First-principles data

compound	space group	case	method	DMFT gap in the paramagnetic phase [eV]	ratio of the DMFT effective mass to the band mass	electronic specific heat coefficient γ per formula unit from dynamical mean-field theory [mJ/(mol K²)]	largest long-time local moment (z component, paramagnetic DMFT) [Bohr magnetons]	maximum instantaneous local moment along a single axis (DMFT) [Bohr magnetons]	experimental value
tetragonal LaCo2B2	I4/mmm	double counting: fixed, bands: r2scan, kelvin: 600	r²SCAN+DMFT at 600 K with a fixed double counting, paramagnetic	0.0	1.13	5.2	0.05	1.39	LaCo2B2 (I4/mmm): band gap 0 eV (metallic, no gap)